With SevenNet-l3i5 (machine-learned potential), we obtain for TiPdAu [I4mm] (-2% uniaxial strain along [110]) a cell volume per atom of 16.3 Å^3/atom.
With HSEsol, we obtain for LiScSe$_2$ [P3m1] a cell volume per atom of 21.8 Å^3/atom.
Calculations on SrCd$_2$Sb$_2$ [P$\bar{3}$m1] with MACE-MPA-0 (machine-learned potential) yield a cell volume per atom of 31.4 Å^3/atom. Experimentally, it has a volume of 30.04 Å³/atom (diffraction).
Calculations on NbTi$_2$SnS$_8$ [P3m1] with rVV10 yield a cell volume per atom of 21.0 Å^3/atom.
Calculations on TaMn$_2$Ga [P4/mmm] (+1.2% biaxial strain in the (001) plane) with rMS-RPBEl yield a cell volume per atom of 13.3 Å^3/atom.
With EAM (force field), we obtain for Co$_2$Cu$_2$Ni$_3$ [R3m] a cell volume per atom of 11.2 Å^3/atom.
With SevenNet-l3i5 (machine-learned potential), we obtain for LuBiO$_2$ [R$\bar{3}$m] (+0.75% uniaxial strain along [0001]) a cell volume per atom of 17.5 Å^3/atom.
Calculations on CdGa$_2$HfO$_6$ [P$\bar{6}$m2] with r²SCAN yield a cell volume per atom of 12.7 Å^3/atom.